monoclinic Zr3Ge3N8 (C2), (100) plane strained biaxially by -0.5% by r2SCAN -> volume 12.7 Å^3/atom
tetragonal Fe13Co3 (P4/mmm) by MEAM (force field) -> volume 11.6 Å^3/atom
Pd3AuSn2 (P-3m1), -2% uniaxial strain along [1-100] by PW91 -> volume 18.0 Å^3/atom
EuSrO2 (P2/m), +2.4% uniaxial strain along [001] by PBE -> volume 17.1 Å^3/atom
β-Ge3N4 (P63/m) by PET-MAD-S 1.6+D3(BJ) (machine-learned potential) -> volume 12.2 Å^3/atom
1T-titanium diselenide, (0001) plane strained biaxially by +1.6% by LDA -> volume 20.8 Å^3/atom [experimental value: unstrained TiSe2 (P-3m1): volume 21.80 Å³/atom (diffraction)]
tetragonal Ti2Ta2Co5Ni (P4mm), uniaxially strained by -1% along [001] by PET-OMat-S (machine-learned potential) -> volume 13.2 Å^3/atom
CCTO (CCTO), (111) plane strained biaxially by +1.5% by PBEsol -> volume 10.2 Å^3/atom [experimental value: unstrained CaCu3Ti4O12 (Im-3): volume 10.15 Å³/atom (diffraction)]
Ba4Ti3O10 (Cmce), -1.2% uniaxial strain along [010] by PBEsol -> volume 13.5 Å^3/atom
TiIrCo2Si4 (Pm), at 4 GPa by PET-OMAD-S (machine-learned potential) -> volume 12.0 Å^3/atom
trigonal Al3PAs2 (P3m1), 1 GPa by GFN1-xTB (tight binding) -> volume 21.2 Å^3/atom
hcp magnesium metal, (11-20) plane strained biaxially by -2.4% by MEAM (force field) -> volume 22.6 Å^3/atom [experimental value: unstrained Mg (P63/mmc): volume 23.24 Å³/atom (diffraction)]
β-PtO2 (Pnnm), +2.4% biaxial strain in the (001) plane by PBE -> volume 11.4 Å^3/atom
cubic Na2O (disodium oxide) (Fm-3m) by PBE -> volume 14.6 Å^3/atom [experimental value: volume 14.25 Å³/atom (diffraction)]
tetragonal ordered BaZr0.5Ti0.5O3 (P4/mmm), uniaxially strained by -2% along [110] by PET-OMAD-S (machine-learned potential) -> volume 13.4 Å^3/atom
magnesite (MgCO3) (R-3c), +1.2% uniaxial strain along [11-20] by PET-OMat-S (machine-learned potential) -> volume 9.7 Å^3/atom [experimental value: unstrained MgCO3 (R-3c): volume 9.30 Å³/atom (diffraction)]
orthorhombic Sn2CSi5 (Cmm2), 4 GPa by PBEsol -> volume 19.4 Å^3/atom
rhombohedral ordered Cd0.5Zn0.5Se0.5Te0.5 (R3m), (0001) plane strained biaxially by +1.6% by PBE -> volume 30.0 Å^3/atom
trigonal Ge2Ga2Te5 (P-3m1), (0001) plane strained biaxially by -1.2% by rev-vdW-DF2 -> volume 26.8 Å^3/atom
Nb2Mo2CN3 (P2/m), +2% uniaxial strain along [010] by PBEsol -> volume 10.3 Å^3/atom
BiVO4 (P4/nbm), +2% biaxial strain in the (001) plane by MACE-MPA-0 (machine-learned potential) -> volume 13.3 Å^3/atom [experimental value: unstrained BiVO4 (Pbcn): volume 13.51 Å³/atom (diffraction)]
cubic rubidium hexabromostannate by LDA -> volume 29.9 Å^3/atom
PtBiSb (R3), -0.5% biaxial strain in the (0001) plane by r2SCAN -> volume 24.3 Å^3/atom
tetragonal Cd3SnS2Te2 (P4/mmm) by PBEsol -> volume 24.6 Å^3/atom